Calculated properties

[DD-r2SCANH with spin-orbit coupling] tetragonal KAg₂SbS₄ (I-42m): computed electronic band gap = 1.81 eV
[r2SCAN+rVV10] orthorhombic TmAsS (Pnma) (remark: only rough, in a semimetal): ratio of the second-largest to the largest principal plasma energy = 0.88
[r2SCAN] AcMg2Si2 (P4/mmm): net spin moment = 0.00 μB/atom
[HSE06] orthorhombic BeAl₂S₄ (Pnma): computed electronic band gap = 3.58 eV
[r2SCAN] rhombohedral V₂Mo₃ (R-3m), (10-17) facet: work function Φ = 3.68 eV
[HSE06] cubic germanium monotelluride (P2₁3): computed lowest direct bandgap = 0.84 eV, computed SOC-corrected band gap = 0.72 eV; vs experiment: GeTe (amorphous): optical gap 0.7 eV (298 K, Tauc gap)
[r2SCAN] tetragonal CaMnGe (P4/nmm): largest local moment = 3.91 Bohr magnetons, magnetisation μ_0M = 0.00 T, energy change from FM to the most stable non-FM ordering = -320 meV per magnetic atom; vs experiment: ordered moment 3.8 μB (powder, for Mn, neutron diffraction)
[HSE06+D3] rhombohedral PtSn₂Se₆ (R-3): computed lowest direct bandgap = 1.80 eV, density ρ = 7.26 g cm⁻³, formation energy with respect to competing phases = -10 meV/atom